First-principles data

CdHe2HfF6 in Fm-3m, no. 225
functional: PBEsol
shear modulus (VRH average): 24.11 GPa
polycrystalline Young's modulus (Hill): 65.35 GPa
elastic stiffness coefficient c11: 169.8 GPa
elastic stiffness coefficient c12: 28.20 GPa
elastic stiffness coefficient c44: 9.32 GPa

IrSF in P3m1, no. 156
functional: r2SCAN+rVV10
mean atomic volume: 15 A^3/atom

Nb5Pt in Cmmm, no. 65
functional: PET-OMat-S (machine-learned potential)
heat of formation: -0.2 eV per atom

Ag2ZnSiO4 in Pc, no. 7, ε_biax = -3% in the (001) plane
functional: revPBE0
calculated bandgap: 3.0 eV

ThCdNAs in R-3m, no. 166, uniaxial strain ∥ [11-20]: +1.5%, transverse dimensions constant
functional: PBEsol
ΔE vs. the undeformed cell: 2.337 meV per atom
uniaxial stress σ (positive in tension): 2.433 GPa

BiGaS3 in P21/m
functional: MACE-MPA-0 (machine-learned potential)
shear modulus (VRH average): 10.51 GPa
polycrystalline Young's modulus (Hill): 27.25 GPa
VRH Poisson's ratio: 0.296
polycrystalline longitudinal elastic wave velocity vl: 2.820 km s⁻¹
polycrystalline transverse sound velocity: 1.517 km s⁻¹
elastic-constant Debye temperature TD: 167.5 K

CaSc2PdPt in Cmcm, no. 63
functional: HSE06
mean atomic volume: 23 A^3/atom

ordered CsCuClI0.5Br0.5 in Amm2, no. 38
functional: PBEsol
bulk elastic modulus: 20 GPa

ordered Sc0.75Ga0.25N in I4/mmm, no. 139, 7.5 GPa
functional: HSE06
calculated minimum direct band gap: 1.580 eV

Ca2NiPtGa in Imm2, no. 44
functional: PBEsol
elastic-constant Debye temperature TD: 276.9 K

KRb3Pd2H4 in Amm2, -2.4% uniaxial strain along [010]
functional: MACE-MPA-0 (machine-learned potential)
ΔE vs. the undeformed cell: 1.440 meV per atom
uniaxial stress σ (positive in tension): -0.871 GPa

AgHg2BSe3S in Pmn21, no. 31
functional: PBEsol
mean atomic volume: 23 A^3/atom

MoCoAl5 in P4/mmm, no. 123
functional: PET-OMat-S (machine-learned potential)
remark: without LO-TO splitting
maximum zone-center phonon frequency (no LO-TO splitting): 376 cm⁻¹

hexagonal Al4SiC4, +0.75% [11-20] uniaxial strain
functional: r2SCAN+D3(BJ)-ATM
ΔE vs. the undeformed cell: 0.662 meV per atom
uniaxial stress σ (positive in tension): 2.535 GPa

K2Ag2ThS4 in C2/m, no. 12
functional: r2SCAN
mean bond length between the Ag site and its 4 nearest neighbours: 2.615 angstrom

ordered In0.2Al0.8P0.8As0.2 in R3m, no. 160, +1% [1-100] uniaxial strain
functional: PBEsol
remark: without LO-TO splitting
maximum zone-center phonon frequency (no LO-TO splitting): 459 cm⁻¹

ScB4N5 in I-4m2, no. 119, cell parameters taken from AlB4N5
functional: HSE06
calculated bandgap: 1.2 eV

SnSb2Te4 in R-3m, no. 166, ε_biax = +1.2% in the (0001) plane
functional: r2SCAN+rVV10
lattice constant a: 4.385 angstrom
c-axis length: 41.56 angstrom
mass per unit volume: 6.283 g/cm^3
average nearest-neighbor distance ⟨dNN⟩: 3.068 angstrom
smallest first-neighbour distance of tin: 3.141 angstrom
d_max from Sn to its first coordination shell: 3.141 angstrom
experiment: unstrained SnSb2Te4 (trigonal layered R-3m): a = 4.304, c = 41.739 Å (300 K, hexagonal setting, powder X-ray diffraction); unstrained SnSb2Te4 (trigonal, R-3m): density = 6.493 g/cm³ (calculated from lattice parameters)

CdB2PbO6 in R-3, no. 148, ε_biax = +1.2% in the (10-10) plane
functional: PET-OMat-S (machine-learned potential)
mean atomic volume: 12 A^3/atom

LiZn2ScSe4 in I-42m, no. 121, cell parameters taken from LiZn2GaSe4
functional: HISS
softest optical mode frequency at q = 0 (negative if unstable): 67.99 cm⁻¹

CdI2-type vanadium diiodide, +1.5% [1-100] uniaxial strain
functional: GAM
max. atomic spin moment ms: 2.806 μ_B

NaCuC2 in P4/mmm
functional: SCAN
me*: 0.34 m_e

Ni2Ag2SnSb in P4mm, no. 99
functional: r2SCAN+rVV10
mean atomic volume: 17 A^3/atom

K2Na2OSe in P4mm, no. 99, +1.6% biaxial (100) strain at constant perpendicular cell length
functional: PET-OMat-S (machine-learned potential)
ΔE vs. the undeformed cell: 2.148 meV per atom
mean in-plane stress (negative in compression): 0.854 GPa

CaMg2NAs in P4/mmm, no. 123
functional: r2SCAN
heat of formation: -1.0 eV per atom

TaNb6Pd in I4/mmm, no. 139
functional: PBEsol
remark: without LO-TO splitting
maximum zone-center phonon frequency (no LO-TO splitting): 237 cm⁻¹

Mg2Zn4Se4STe in P1, no. 1
functional: r2SCAN
softest optical mode frequency at q = 0 (negative if unstable): 56.47 cm⁻¹
mean electronic dielectric constant ε∞: 5.660
directionally averaged long-wavelength refractive index: 2.379

Ba2AgO4 in I4/mmm, no. 139
functional: SevenNet-l3i5 (machine-learned potential)
softest optical mode frequency at q = 0 (negative if unstable): 66.30 cm⁻¹

MgCdAs4 in F222
functional: PBEsol
polycrystalline transverse sound velocity: 1.875 km s⁻¹
elastic-constant Debye temperature TD: 216.1 K

CoNiPd in Imm2, no. 44
functional: EAM (force field)
mean atomic volume: 13 A^3/atom

ZrPd3Au2 in Cmmm, no. 65, ε_biax = +1% in the (001) plane
functional: EAM (force field)
softest optical mode frequency at q = 0 (negative if unstable): 72.61 cm⁻¹

4H-SnS2 in P63mc
functional: r2SCAN+D3(BJ)
calculated bandgap: 1.6 eV
experiment: band gap = 2.22 eV (4-layer polytype, optical absorption)